First-principles data

Formula, Symmetry, System, observed, Method, Remark, Result
ordered Mg0.4Zn0.6O, "Imm2, no. 44", -3% isotropic strain within the (001) plane, -, PBEsol, doubtful, hole eff. mass (directional harmonic avg.) 0.780 m_e
Ba2SnGeO6, P4/mmm, +1.2% biaxial strain in the (001) plane, -, rigid-ion Morse (force field), -, V/N 13.2 Å³ per atom
SnS, P63/mmc, -, SnS (Pnma): volume = 24.31 Å³/atom (diffraction), r2SCAN-L, -, V/N 25.0 Å³ per atom
ordered LaNiSn0.5Si0.5As, "P4mm, no. 99", -1% isotropic strain within the (001) plane, -, PBEsol, -, V/N 20.6 Å³ per atom
USbAsO6, -, "two-dimensional structure, biaxially strained in plane by +2%", -, PBEsol, -, ΔE vs. the undeformed cell 3.941 meV atom⁻¹; mean in-plane 2D stress (positive = tensile) 1.249 N/m
TiFeRhGe, "F-43m, no. 216", in the MnFeRhGe lattice, -, mBEEF, -, calculated bandgap energy 0.00 eV
ZrTi3Si3Ge, Pm, +5.4% shear strain between [100] and [010], -, HSEsol, -, calculated bandgap energy 0.00 eV
Pd12Ag3Sn, P4/mmm, -, -, MACE-MPA-0 (machine-learned potential), -, lowest optical phonon frequency at Γ (imaginary shown as negative) 49.38 cm⁻¹
RuBi2AlO6, "R-3, no. 148", -, -, PBEsol, -, net magnetization 0.10 μ_B/atom
CoAl6Ge2, P-6, "-4.5% uniaxial strain along [11-20], other dimensions held", -, MACE-MPA-0 (machine-learned potential), -, ΔE vs. the undeformed cell 9.989 meV atom⁻¹; uniaxial stress σ (positive in tension) -4.717 GPa
ilmenite-type MgGeO3, "R-3, no. 148", "+1% strain along [0001], no Poisson relaxation", -, PBEsol, -, m_e* 0.33 m_e
Ca3Ga2O6, "I4/mmm, no. 139", -, -, DD-RSH-CAM, -, calculated bandgap energy 4.76 eV
Ni5GaSe2, "I4/mmm, no. 139", -1% isotropic strain within the (001) plane, -, r2SCAN+rVV10, -, lattice parameter a 3.513 angstrom; cell parameter along the c axis 18.49 angstrom; ρ 7.583 g cm⁻³; average nearest-neighbor distance 2.347 angstrom; d_min(Ga–first shell) 2.484 angstrom; largest Ga–ligand distance in the first coordination shell 2.503 angstrom
ScAlCl6, -, sheet, -, r²SCAN, doubtful, hole eff. mass (directional harmonic avg.) 1.014 m_e
CaCu2O2, "I41/amd, no. 141", -, -, PBEsol, -, calculated smallest direct gap 1.295 eV
Au2PdIn, "I4/mmm, no. 139", -, -, SevenNet-l3i5 (machine-learned potential), -, polycrystalline shear modulus in the Voigt-Reuss-Hill approximation 14.59 GPa; Hill Young's modulus E_H 42.10 GPa; elastic stiffness c11 143.2 GPa; elastic stiffness c12 126.4 GPa; elastic stiffness c13 108.8 GPa; elastic stiffness c33 139.4 GPa